Simulation summary

Q: What does AM05 give for Co₃Cu₂ (space group C2/m) ((100)-plane biaxial strain: +0.8%)?
A: The DOS near EF (about ±0.2 eV) is 1.088 states/eV per atom, the electron spin polarization in an energy window around EF is -68.53 %, the largest local spin magnetic moment μ_spin is 1.548 μ_B, the energy relative to the unstrained structure is 1.083 meV per atom and the mean in-plane stress σ∥ (positive = tensile) is 1.966 GPa.

Task: estimate the DFT (PBE) result for O₅TiW (space group Amm2).
Answer: DOS near EF (about ±0.2 eV) 0.085 states/eV per atom

Q: What does DFT (PBEsol) give for half-Heusler BiDyPt?
A: The DOS near EF (about ±0.2 eV) is 2.888 states/eV per atom, the mean Fermi speed is 0.506 10⁵ m/s, the electron spin polarization in an energy window around EF is -93.70 %, the largest local spin magnetic moment μ_spin is 4.770 μ_B, the Hill-averaged shear modulus GH is 38.32 GPa and the VRH-averaged elastic modulus E is 100.6 GPa.

Task: estimate the r2SCAN meta-GGA result for Ru6GaSn (space group P-6m2) (on the lattice of Mn6GaSn).
Answer: DOS near EF (about ±0.2 eV) 1.277 states/eV per atom

Task: estimate the rev-vdW-DF2 result for TaWTe4 (space group P-6m2).
Answer: DOS near EF (about ±0.2 eV) 0.518 states/eV per atom

Task: estimate the BLYP result for PbPt₅Sn (space group P4/mmm).
Answer: DOS near EF (about ±0.2 eV) 0.287 states/eV per atom

Task: estimate the DFT (PBEsol) result for NaCl-type NTb (remark: doubtful).
Answer: DOS near EF (about ±0.2 eV) 0.907 states/eV per atom and electron spin polarization in an energy window around EF -81.51 %

Q: What does optB88-vdW give for C15 Be₂Cu?
A: The DOS near EF (about ±0.2 eV) is 0.157 states/eV per atom.

Q: What does DFT (PBEsol) give for HgInS₂ (space group P6₃/mmc)?
A: The DOS near EF (about ±0.2 eV) is 0.258 states/eV per atom.

Q: What does WC give for body-centered tetragonal In (pressurized to 4 GPa) (remark: doubtful: it relaxed to a cell whose proportions differ from the given one's by over 8%)?
A: The DOS near EF (about ±0.2 eV) is 0.410 states/eV per atom, the mean Fermi speed is 16.09 10⁵ m/s, the unscreened plasma energy averaged over polarisation directions is 11.26 eV, the in-plane Drude plasma frequency is 11.07 eV, the Drude plasma energy ħω_p along the c axis is 11.62 eV and the bulk resistivity × MFP, directional mean is 6.661 10⁻¹⁶ Ω m².
Measurements on In (I4/mmm) at ambient pressure find a plasma energy of 10.9 eV (unrestricted Drude plus two-Lorentz fit).

Task: estimate the DFT-LDA result for ZrTiSn2 (space group Pmn21) (-1.5% biaxial strain in the (010) plane) (remark: doubtful).
Answer: DOS near EF (about ±0.2 eV) 0.363 states/eV per atom

Task: estimate the r2SCAN meta-GGA result for O₄TiW (space group Cmmm) (+2% [010] uniaxial strain).
Answer: DOS near EF (about ±0.2 eV) 0.571 states/eV per atom

Q: What does DFT-LDA give for Al₄Pt (space group C2/m) (pressurized to 10 GPa)?
A: The DOS near EF (about ±0.2 eV) is 0.302 states/eV per atom.

Task: estimate the DFT (PBEsol) result for GaIn₂Sb₃ (space group P3m1).
Answer: DOS near EF (about ±0.2 eV) 0.042 states/eV per atom, Hill-averaged shear modulus GH 22.75 GPa, VRH-averaged elastic modulus E 58.41 GPa, elastic constant C11 78.24 GPa, elastic constant C12 29.52 GPa and elastic constant C13 25.72 GPa

Q: What does WC give for HfSiTa (space group Ima2) (in the unit cell of HfWSi)?
A: The DOS near EF (about ±0.2 eV) is 0.508 states/eV per atom.

Task: estimate the r²SCAN+rVV10 result for AgAlRuW (space group F4̄3m) (remark: doubtful).
Answer: DOS near EF (about ±0.2 eV) 0.288 states/eV per atom